Simulation summary

PBEsol run on AlB2-type WB2 (P6/mmm) finished: volume = 8.7 Å³/atom; vs lab value: volume 8.03 Å³/atom (diffraction)
PBEsol run on LuIn₂Ga₂N₅ (Imm2) finished: calculated band gap = 0.51 eV
MS2 run on Ga₃PAs₂ (P3m1) finished: volume = 22.2 Å³/atom
r²SCAN run on AlPbO3 (P-31m) finished: hole mass (harmonic mean over directions) = 0.183 m_e
PBEsol run on SrLaAgGe (F-43m) finished: bulk modulus = 53 GPa
r²SCAN run on AgAuCuSbTe₄ (P222), fixed AgAuCuVTe₄ cell (remark: without LO-TO splitting) finished: highest zone-center phonon frequency = 144 cm-1
PET-OMAD-S+D3(BJ) (machine-learned potential) run on Ca₂AsPS₆ (R3) finished: bulk modulus = 31 GPa
PBEsol+D3(BJ) run on K₃RbSr₄Bi₄ (I4mm) (remark: doubtful: it includes the strain energy of another functional's geometry) finished: formation energy = -0.65 eV/atom
r2SCAN-L run on Ir₃Zn (I4/mmm) finished: density of states within about 0.2 eV of the Fermi level = 0.578 states/eV per atom, mean Fermi velocity = 4.480 10⁵ m/s
HISS run on ZrGeSb (P4/nmm), +2% uniaxial strain along [001], other dimensions held finished: density of states within about 0.2 eV of the Fermi level = 0.275 states/eV per atom, energy relative to the unstrained cell = 5.880 meV/atom, uniaxial stress, positive in tension = 4.521 GPa
PET-OMat-S (machine-learned potential) run on ScRh₃ (Pm-3m) finished: lowest optical phonon at the zone centre (negative if imaginary) = 146.2 cm⁻¹
PBEsol run on ScVO₄ (I4₁/amd), fixed DyVO₄ cell finished: mean distance to the nearest neighbour = 1.822 Å, mean distance from the Sc site to its 8 nearest neighbours = 2.339 Å